First-principles data

Formula, Space group, Method, Volume [A^3/atom], expt.
MnV2O6, #139, DFT-PBE, 28.1, MnV2O6 (C2/m): volume 11.39 Å³/atom (diffraction)
La2FeAlO6, #148, r2SCAN+U, 11.6, -
half-Heusler LiMgBi, #216, r2SCAN+rVV10, 25.5, -
TlNi2S2, #139, r2SCAN+rVV10, 17.9, volume 18.36 Å³/atom (diffraction)
ZnIn2S4, P63mc, DFT-PBE, 24.1, volume 22.63 Å³/atom (diffraction)
KLiBe2As2, P4mm, DFT-r2SCAN, 19.3, -
Rb2Ag(CN)2, #2, DFT-r2SCAN, 32.4, -
LaAuSb2, P4/nmm, r2SCAN+rVV10, 26.1, volume 25.66 Å³/atom (diffraction)
Sr2GeO4, #11, DFT-PBE, 16.5, -
Li4Ni3GaGe2, R3m, DFT-r2SCAN, 12.0, -
CrSiO4, #109, r2SCAN+U, 8.6, -
Fe2MnGa, #123, DFT-r2SCAN, 12.6, -